DFT results

Task: estimate the PBEsol result for antifluorite sodium sulfide in Fm-3m (-2% isotropic strain within the (001) plane).
Answer: longitudinal speed of sound in a polycrystal 5.494 km/s, transverse speed of sound in a polycrystal 3.120 km/s and elastic Debye temperature 367.3 K

Task: estimate the PET-OMAD-S (machine-learned potential) result for cubic barium stannate.
Answer: longitudinal speed of sound in a polycrystal 6.149 km/s, transverse speed of sound in a polycrystal 3.627 km/s and elastic Debye temperature 495.9 K
When it is measured, the longitudinal speed of sound is 6.37 km/s (at 95% of full density, at room temperature, by ultrasonic pulse-echo, on a polycrystal), the transverse speed of sound is 3333 m/s, or 3.333 km/s (cubic, single crystal, 298 K) and the Debye temperature is 497 K (cubic, single crystal, calorimetric).